Calculated properties

cubic HgY [No. 221] | LDA | density of states within about 0.2 eV of the Fermi energy: 1.224 states/eV per atom | Fermi velocity averaged over the Fermi surface: 3.087 10⁵ m/s
monoclinic Nb₂SnNiO₈ [No. 12], (001)-plane biaxial strain: +1% | PBE | maximum first-shell bond length around oxygen: 2.157 angstrom | out-of-plane strain ε⊥ for the (001) orientation: -0.646 %
trigonal AlGaNAs [No. 156] | PBEsol (remark: doubtful: differences from other cells or methods may come from unequal k-meshes, smearings or other settings) | lowest optical-branch frequency at the BZ center (negative for an imaginary mode): 92.80 cm-1
hexagonal Al₅Mo [No. 182] | PBE | E_form: -0.2 eV per atom
rhombohedral Sb [R-3m], +1.5% biaxial strain in the (11-20) plane | r2SCAN+D4 (remark: doubtful: the k-mesh, or the interpolation on it, may be too coarse) | density of states within about 0.2 eV of the Fermi energy: 0.067 states/eV per atom
B33 ZrCu | EAM (force field) (remark: doubtful: it relaxed to a cell whose proportions differ from the given one's by over 8%) | average volume per atom: 18 Å^3/atom
Pb2SnZrO6 [Fm-3m] | PBE (remark: doubtful) | hole eff. mass (directional harmonic avg.): 1.610 mₑ
CdI2-type hafnium diselenide | PBE | computed minimum direct band gap: 1.389 eV [measured: smallest direct gap 2.02 eV (1T, reflectivity)]
triclinic Ti₅HfN₆ [No. 2], (100)-plane biaxial strain: +1.2% | PBE (remark: doubtful: it relaxed to a cell whose proportions differ from the given one's by over 8%) | density of states within about 0.4 eV of the Fermi energy: 0.416 states/eV per atom | strain energy: 5.240 meV per atom | average in-plane normal stress (+ tensile, − compressive): 6.723 GPa
chalcopyrite copper gallium telluride [No. 122], (001)-plane biaxial strain: -0.8% | PBE | unit cell dimension a: 6.047 angstrom | c lattice constant: 12.27 angstrom | mass density: 5.750 g/cm³ | ⟨dNN⟩: 2.609 angstrom | smallest first-neighbour distance of gallium: 2.679 angstrom | maximum first-shell bond length around gallium: 2.679 angstrom [measured: unstrained CuGaTe2 (chalcopyrite, I-42d): a = 6.013, c = 11.93 Å (298 K), density 5.99 g/cm³]
cubic potassium telluride [No. 225] | revPBE | computed minimum direct band gap: 2.426 eV
half-Heusler CoNbSb | r2SCAN (remark: without LO-TO splitting) | maximum zone-center phonon frequency (no LO-TO splitting): 226 cm-1